{"formula": "HfMo3S5Te3", "sg": "P3m1", "xc": "HSE06+D3(BJ)", "density of states within about 0.4 eV of the Fermi level [states/eV per atom]": 0.140, "spin polarisation near the Fermi level [%]": 19.46, "shear modulus (Hill average) [GPa]": 41.01, "Young's modulus (Hill average) [GPa]": 102.2, "elastic constant C11 [GPa]": 175.8, "elastic constant C12 [GPa]": 72.18}
{"formula": "Nb1 Si1 Ti1", "sg": "I4/mmm", "xc": "PBEsol", "density of states within about 0.4 eV of the Fermi level [states/eV per atom]": 0.648}
{"formula": "Al1 In2 P3", "sg": "P6_322", "xc": "SCAN", "density of states within about 0.4 eV of the Fermi level [states/eV per atom]": 0.307}
{"formula": "Ge1 Pb1 Zr4", "sg": "Imma", "xc": "rSCAN", "density of states within about 0.4 eV of the Fermi level [states/eV per atom]": 0.734}
{"formula": "Cu2 La4 Li1 Si4 Zn1", "sg": "Imm2", "xc": "LDA", "density of states within about 0.4 eV of the Fermi level [states/eV per atom]": 0.614}
{"formula": "Al1 Fe6 Ga1 Si4", "sg": "I4/mmm", "case": "[001] axis strained uniaxially by +3%", "xc": "HSE06", "density of states within about 0.4 eV of the Fermi level [states/eV per atom]": 0.190, "energy relative to the unstrained cell [meV/atom]": 11.37, "uniaxial stress, positive in tension [GPa]": 11.28}
{"formula": "Co1 Si3 Ta8", "sg": "P422", "xc": "LDA", "density of states within about 0.4 eV of the Fermi level [states/eV per atom]": 0.666}
{"formula": "In4 Ti5 Zn2 Zr1", "sg": "I4mm", "xc": "PBEsol", "density of states within about 0.4 eV of the Fermi level [states/eV per atom]": 0.900, "shear modulus (Hill average) [GPa]": 57.11, "Young's modulus (Hill average) [GPa]": 146.4, "highest zone-centre vibration of the computed cell [cm⁻¹]": 262.5, "energy of mixing from Zr3ZnIn2 and Ti3ZnIn2 in the P4/mmm structure [meV/atom]": 5.532, "Poisson's ratio (Hill average)": 0.281}
{"formula": "hexagonal HfB2", "xc": "LDA", "density of states within about 0.4 eV of the Fermi level [states/eV per atom]": 0.101}
{"formula": "Sc3ZrTi2Co6", "sg": "Cmmm", "xc": "r2SCAN+rVV10", "remark": "doubtful", "density of states within about 0.4 eV of the Fermi level [states/eV per atom]": 0.404, "spin polarisation near the Fermi level [%]": 53.11, "largest spin moment on one atom [μB]": 1.284}
{"formula": "As2 La1 Pd2", "sg": "Fmmm", "xc": "r2SCAN+rVV10", "density of states within about 0.4 eV of the Fermi level [states/eV per atom]": 0.319}
{"formula": "Nb1 S1 Ti1", "sg": "P4/nmm", "xc": "vdW-DF3-opt2", "density of states within about 0.4 eV of the Fermi level [states/eV per atom]": 0.650}
{"formula": "Sr2Pt2Si3Ge3", "sg": "C2", "xc": "PBEsol", "density of states within about 0.4 eV of the Fermi level [states/eV per atom]": 0.304, "highest zone-centre vibration of the computed cell [cm⁻¹]": 392.0, "energy of mixing from SrPtGe3 and SrPtSi3 in the I4mm structure [meV/atom]": 5.294}
{"formula": "Mg3La3CuAu2Zn3", "sg": "Imm2", "xc": "r2SCAN", "density of states within about 0.4 eV of the Fermi level [states/eV per atom]": 0.525, "highest zone-centre vibration of the computed cell [cm⁻¹]": 197.3, "energy of mixing from MgLaCuZn and MgLaAuZn in the F-43m structure [meV/atom]": 1.576}
{"formula": "eta-Mn3N2", "sg": "I4/mmm", "case": "-0.8% uniaxial strain along [001]", "experimental value": "unstrained Mn3N2 (I4/mmm): ordered moment 3.4 μB (for Mn, 11 K, neutron powder diffraction)", "xc": "HSE06", "density of states within about 0.4 eV of the Fermi level [states/eV per atom]": 0.153, "largest spin moment on one atom [μB]": 3.914, "energy relative to the unstrained cell [meV/atom]": 0.774, "uniaxial stress, positive in tension [GPa]": -2.730}
{"formula": "Ge1 La2 Ru2 Si1", "sg": "Imma", "xc": "LDA", "density of states within about 0.4 eV of the Fermi level [states/eV per atom]": 0.701}